DFT results

1. rhombohedral WNbTa2Se6 (R3): DFT-PBEsol (remark: without LO-TO splitting) maximum zone-center phonon frequency (no LO-TO splitting) 275 1/cm
2. monoclinic BiYNa2Se4 (P2/m): MACE-MPA-0 (machine-learned potential) (remark: without LO-TO splitting) maximum zone-center phonon frequency (no LO-TO splitting) 201 1/cm
3. orthorhombic V3Ta2 (Fmmm): DFT-PBEsol (remark: without LO-TO splitting) maximum zone-center phonon frequency (no LO-TO splitting) 248 1/cm
4. monoclinic ordered Mg0.75Zn0.25Se0.25Te0.75 (Cm), -0.75% biaxial strain in the (100) plane: DFT-PBEsol (remark: without LO-TO splitting) maximum zone-center phonon frequency (no LO-TO splitting) 291 1/cm
5. Hf2Ta2CN2 (Imm2): hybrid DFT (HSE06) (remark: without LO-TO splitting) maximum zone-center phonon frequency (no LO-TO splitting) 652 1/cm
6. orthorhombic Ni2TaB4 (Immm): DFT-PBEsol (remark: without LO-TO splitting) maximum zone-center phonon frequency (no LO-TO splitting) 845 1/cm
7. Ti2CSi MAX phase: DFT (r2SCAN) (remark: without LO-TO splitting) maximum zone-center phonon frequency (no LO-TO splitting) 631 1/cm
8. orthorhombic Pt2Ta (Cmcm), -1.5% uniaxial strain along [100]: DFT (r2SCAN) (remark: without LO-TO splitting) maximum zone-center phonon frequency (no LO-TO splitting) 189 1/cm
9. orthorhombic ordered SrSe0.25Te0.75 (Cmmm): DFT (r2SCAN) (remark: without LO-TO splitting) maximum zone-center phonon frequency (no LO-TO splitting) 159 1/cm
10. monoclinic Sn3TaS5Se3 (Pm): r²SCAN+rVV10 (remark: without LO-TO splitting) maximum zone-center phonon frequency (no LO-TO splitting) 336 1/cm
11. GaAl2PSb2 (P3m1), +2.4% biaxial strain in the (0001) plane: DFT-PBEsol (remark: without LO-TO splitting) maximum zone-center phonon frequency (no LO-TO splitting) 412 1/cm
12. monoclinic ZnNa3F6 (C2/m): DFT (r2SCAN) (remark: without LO-TO splitting) maximum zone-center phonon frequency (no LO-TO splitting) 477 1/cm
13. Rb3TlCl4 (I4/mmm), -3% biaxial strain in the (100) plane: DFT (r2SCAN) (remark: without LO-TO splitting) maximum zone-center phonon frequency (no LO-TO splitting) 160 1/cm
14. ZrCoSi2 (R-3m): hybrid DFT (HSE06) (remark: without LO-TO splitting) maximum zone-center phonon frequency (no LO-TO splitting) 410 1/cm
15. orthorhombic Al2B3N4Sb (Imm2): DFT-PBEsol (remark: without LO-TO splitting) maximum zone-center phonon frequency (no LO-TO splitting) 962 1/cm
16. trigonal Bi4Cu2Mg2Ba3 (P-3m1): hybrid DFT (HSE06) (remark: without LO-TO splitting) maximum zone-center phonon frequency (no LO-TO splitting) 238 1/cm
17. HfNbRuZn (I4/mmm), +1.12% shear strain between [001] and [110]: MACE-MPA-0 (machine-learned potential) (remark: doubtful: it relaxed to a cell whose proportions differ from the given one's by over 8%; without LO-TO splitting) maximum zone-center phonon frequency (no LO-TO splitting) 200 1/cm
18. tetragonal Ru2GaV (P4/mmm): hybrid DFT (HSE06) (remark: without LO-TO splitting) maximum zone-center phonon frequency (no LO-TO splitting) 277 1/cm
19. tetragonal Ni2V3 (I4/mmm), +2% uniaxial strain along [001]: MEAM (force field) (remark: without LO-TO splitting) maximum zone-center phonon frequency (no LO-TO splitting) 370 1/cm
20. La2CuAsS5 (Ima2), on the lattice of La2CuSbS5: DFT (r2SCAN) (remark: without LO-TO splitting) maximum zone-center phonon frequency (no LO-TO splitting) 380 1/cm
21. orthorhombic BiCs4AsSb4 (Fmm2): DFT-PBEsol (remark: without LO-TO splitting) maximum zone-center phonon frequency (no LO-TO splitting) 230 1/cm
22. trigonal Sb2Al2N3P (P3m1): DFT-PBEsol (remark: without LO-TO splitting) maximum zone-center phonon frequency (no LO-TO splitting) 769 1/cm
23. rhombohedral CrRbS2 (R3m), -2% biaxial strain in the (10-10) plane: DFT-PBEsol (remark: without LO-TO splitting) maximum zone-center phonon frequency (no LO-TO splitting) 321 1/cm
24. triclinic ordered CuIn0.5Al0.5TeSe (P1): PET-OMAD-S (machine-learned potential) (remark: without LO-TO splitting) maximum zone-center phonon frequency (no LO-TO splitting) 326 1/cm
25. 2H-tungsten(IV) sulfide (P63/mmc), -1% biaxial strain in the (0001) plane: rev-vdW-DF2 (remark: without LO-TO splitting) maximum zone-center phonon frequency (no LO-TO splitting) 435 1/cm; vs experimental value: unstrained WS2 (P63/mmc): highest zone-centre phonon = 438.3 cm⁻¹ (powder, 300 K, infrared reflectance)
26. TiPd7 (Fm-3m), +1.5% biaxial strain in the (001) plane: PET-OMat-S (machine-learned potential) (remark: without LO-TO splitting) maximum zone-center phonon frequency (no LO-TO splitting) 218 1/cm
27. trigonal ordered Ga0.75Al0.25As0.5Sb0.5 (P3m1), -3% biaxial strain in the (11-20) plane: DFT-PBEsol (remark: without LO-TO splitting) maximum zone-center phonon frequency (no LO-TO splitting) 363 1/cm
28. orthorhombic W2ScB4 (Immm): PET-OMAD-S (machine-learned potential) (remark: without LO-TO splitting) maximum zone-center phonon frequency (no LO-TO splitting) 731 1/cm
29. rhombohedral SnPb3Se4 (R-3m), -1% biaxial strain in the (0001) plane: DFT (LDA) (remark: without LO-TO splitting) maximum zone-center phonon frequency (no LO-TO splitting) 163 1/cm
30. tetragonal ZnAu2GeTe4 (I-4): DFT (r2SCAN) (remark: without LO-TO splitting) maximum zone-center phonon frequency (no LO-TO splitting) 208 1/cm
31. tetragonal RaLi2SiS4 (I-42m): DFT (r2SCAN) (remark: without LO-TO splitting) maximum zone-center phonon frequency (no LO-TO splitting) 507 1/cm
32. monoclinic FeMn2CrTi2 (C2/m): MACE-MPA-0 (machine-learned potential) (remark: without LO-TO splitting) maximum zone-center phonon frequency (no LO-TO splitting) 361 1/cm